{"formula": "GaCu2Hf2", "sg": "P4/mbm", "case": "neutral Vac_Cu defect, supercell of 30 atoms", "xc": "r2SCAN+SOC", "D(E) averaged from about 0.4 eV below to about 0.4 eV above EF [states/eV per atom]": 0.585}
{"formula": "Rh6Ca2B", "sg": "Fm-3m", "xc": "DFT-LDA", "D(E) averaged from about 0.2 eV below to about 0.2 eV above EF [states/eV per atom]": 0.728}
{"formula": "Cu2Au5 (110) surface", "sg": "C2/c", "case": "8.9 Å slab", "xc": "GAM", "remark": "doubtful: it includes the strain energy of another functional's geometry", "surface formation energy [J/m2]": 0.73}
{"formula": "Al6Pt4Ba", "sg": "P-6m2", "case": "neutral Vac_Pt defect (8-fold site), 33-atom host supercell, chemical potentials taken from the elemental phases", "xc": "r2SCAN+rVV10+SOC", "remark": "doubtful: it includes the strain energy of another functional's geometry", "E_f [eV]": 2.83}
{"formula": "Cu4NiCo3", "sg": "P3m1", "case": "Mn_Co defect (site 1 of 3), 8.33% Mn-doped", "xc": "r2SCAN meta-GGA", "unit-cell parameter a [Å]": 2.486, "c lattice constant [Å]": 16.78, "average of the 12 shortest interatomic distances from the doping site [Å]": 2.511, "change in cell volume per atom [%]": 0.436}
{"formula": "HfZr3SiC2", "sg": "Cmcm", "xc": "r2SCAN+SOC", "remark": "doubtful: it includes the strain energy of another functional's geometry", "mixing energy relative to Zr4SiC2 and Hf4SiC2 in the Cmcm structure [meV/atom]": 5.042}
{"formula": "YZr3N4", "sg": "Pm-3m", "case": "neutral Y vacancy, 32-atom cell", "xc": "v2-sregTM", "D(E) averaged from about 0.4 eV below to about 0.4 eV above EF [states/eV per atom]": 0.245}
{"formula": "InYSe2", "sg": "R-3m", "case": "Ba_Y defect, 1/7 substitution", "xc": "HSE06 hybrid DFT", "remark": "doubtful: it includes the strain energy of another functional's geometry", "ΔE_sub [eV]": 1.48}
{"formula": "GaInNSb (100) surface", "sg": "Pmn21", "case": "5.7 Å slab", "xc": "GAM", "remark": "doubtful: it includes the strain energy of another functional's geometry", "surface formation energy [J/m2]": 0.26}
{"formula": "Ti5Hf2N7", "sg": "R-3m", "case": "O_N defect (site 1 of 4), 14.3% O-doped", "xc": "HISS", "D(E) averaged from about 0.4 eV below to about 0.4 eV above EF [states/eV per atom]": 0.294}
{"formula": "VTl2AgCl6", "case": "(10-10) film, roughly 12 angstroms thick, using the ordered phase's crystallographic axes, outermost chlorine atoms replaced by iodine", "xc": "HISS", "magnetization M [μ_B/atom]": 0.20}
{"formula": "AlAgY (10-10) surface", "sg": "P-62m", "case": "18.6 Å slab", "xc": "HSE06 hybrid DFT", "work function [eV]": 3.18}
{"formula": "Y3Au7Ga4", "sg": "P-1", "xc": "MS0", "D(E) averaged from about 0.4 eV below to about 0.4 eV above EF [states/eV per atom]": 0.443}
{"formula": "AlTi3C", "sg": "R-3m", "case": "Nb_Al defect, 1/7 substitution", "xc": "r2SCAN meta-GGA", "ΔE_sub [eV]": 1.75}
{"formula": "ScTi2Sb", "sg": "Cmcm", "case": "(001) surface, 8.0 Å film", "xc": "r2SCAN meta-GGA", "average nearest-neighbor distance [Å]": 2.822, "distance between the top and bottom atomic planes of the slab [Å]": 6.467, "minimum atomic pair distance r_min [Å]": 2.736}
{"formula": "CrSbS3 (001) surface", "sg": "Pnma", "case": "6.3 Å slab", "xc": "DFT (PBEsol)", "calculated bandgap energy [eV]": 0.70, "measured": "bulk CrSbS3 (Pnma): band gap = 0.9 eV (resistivity against temperature)"}
{"formula": "SnVBaF6", "sg": "P1", "case": "neutral Va_F defect (site 6 of 6), supercell of 27 atoms", "xc": "PBEsol+DMFT", "long-time d-shell moment in the paramagnet (maximum over sites) [μ_B]": 3.119, "largest instantaneous d-shell moment m_inst [μ_B]": 3.192}
{"formula": "Ru2Mo4NbTi (10-10) surface", "sg": "R-3m", "case": "5.1 Å slab", "xc": "r2SCAN meta-GGA", "calculated bandgap energy [eV]": 0.00}
{"formula": "ordered W0.25Mo0.75S1.5Te0.5", "sg": "P3m1", "case": "Re_Mo defect (site 1 of 3), 1/9 substitution", "xc": "r2SCAN meta-GGA", "remark": "doubtful: it includes the strain energy of another functional's geometry", "ΔE_sub [eV]": 1.78}
{"formula": "Al4NiPtRu2", "sg": "P4mm", "case": "In_Ru defect (14-fold site), 1/8 substitution", "xc": "HSE06 hybrid DFT", "D(E) averaged from about 0.4 eV below to about 0.4 eV above EF [states/eV per atom]": 0.213}
{"formula": "ordered Ta0.8Nb0.2C", "case": "(001) film, roughly 9 Å in thickness, outermost Ta sites occupied by Ti", "xc": "DFT (PBEsol)", "average nearest-neighbor distance [Å]": 2.126, "z_max − z_min of the atomic positions [Å]": 6.615, "nearest-neighbour distance from a substitution site to the rest of the slab [Å]": 2.052}
{"formula": "InCuTe2 (100) surface", "sg": "Pmn21", "case": "4.4 Å slab", "xc": "DFT (PBEsol)", "E_vac − E_CBM [eV]": 4.33}
{"formula": "Mo5Nb (010) surface", "sg": "C2/m", "case": "4.5 Å slab", "xc": "BEEF-vdW", "remark": "doubtful: it includes the strain energy of another functional's geometry", "surface formation energy [J/m2]": 2.80}
{"formula": "ZnSi3O7", "sg": "Cc", "case": "neutral Si-on-Zn antisite, 44-atom cell", "xc": "HSE06 hybrid DFT", "calculated maximum bandgap in the neighbourhood of the Fermi energy [eV]": 4.613, "calculated HOMO-LUMO energy gap ΔEHL [eV]": 4.613}